DFT results

* LiWO3 (space group #167): DFT-PBE C33 244.8 GPa, C44 110.8 GPa
* CdHgSTe (space group P4/mmm): DFT-PBEsol C33 93.82 GPa, C44 19.82 GPa
* Mg2SnSiO6 (space group #146): DFT-PBE C33 252.6 GPa, C44 73.02 GPa, Poisson's ratio ν_H in the Hill approximation 0.259, longitudinal acoustic velocity (polycrystalline average) 7.679 km s⁻¹, polycrystalline transverse sound velocity 4.383 km s⁻¹, Debye temperature from elastic constants 666.7 K
* akimotoite (MgSiO3) (space group R-3): DFT (LDA) C33 372.7 GPa, C44 111.0 GPa, Poisson's ratio ν_H in the Hill approximation 0.243, longitudinal acoustic velocity (polycrystalline average) 10.05 km s⁻¹, polycrystalline transverse sound velocity 5.860 km s⁻¹, Debye temperature from elastic constants 945.8 K; vs experiment: C33 = 382 GPa (ilmenite structure, 298 K), C44 = 106 GPa (ilmenite, single crystal), Poisson's ratio = 0.24 (akimotoite), longitudinal speed of sound = 10.11 km/s (ilmenite, 298 K, isotropic aggregate (VRH)), transverse speed of sound = 5.9 km/s (ilmenite, 298 K, VRH aggregate from single-crystal moduli), Debye temperature = 943 K (from elastic constants, from the density and sound velocities measured by Weidner and Ito)
* magnesium fluoride (space group #136), with the lattice vectors of MnF2: DFT-PBEsol C33 110.1 GPa, C44 36.71 GPa, Poisson's ratio ν_H in the Hill approximation 0.171, longitudinal acoustic velocity (polycrystalline average) 5.773 km s⁻¹, polycrystalline transverse sound velocity 3.637 km s⁻¹, Debye temperature from elastic constants 506.2 K; vs experiment: unstrained MgF2 (rutile, P42/mnm): Poisson's ratio = 0.272 (single crystal, 293 K, Hill average from single-crystal constants, ultrasonic pulse), longitudinal speed of sound = 7.4 km/s (polycrystal), transverse speed of sound = 4.14 km/s (polycrystal); unstrained MgF2 (tetragonal, P42/mnm): Debye temperature = 535 K (single crystal)
* thallium antimony telluride (space group #166): DFT-PBE C33 38.63 GPa, C44 24.46 GPa, Poisson's ratio ν_H in the Hill approximation 0.245, longitudinal acoustic velocity (polycrystalline average) 2.788 km s⁻¹, polycrystalline transverse sound velocity 1.620 km s⁻¹, Debye temperature from elastic constants 164.0 K
* wurtzite zinc sulfide (space group #186): DFT-PBEsol C33 149.2 GPa, C44 28.21 GPa; vs experiment: C33 = 138 GPa (single crystal, ultrasonic), C44 = 28.6 GPa
* GaAlP2 (space group #156), with the lattice vectors of GaAlAs2: DFT-PBE C33 113.6 GPa, C44 37.03 GPa, Poisson's ratio ν_H in the Hill approximation 0.125, longitudinal acoustic velocity (polycrystalline average) 5.990 km s⁻¹, polycrystalline transverse sound velocity 3.920 km s⁻¹, Debye temperature from elastic constants 444.3 K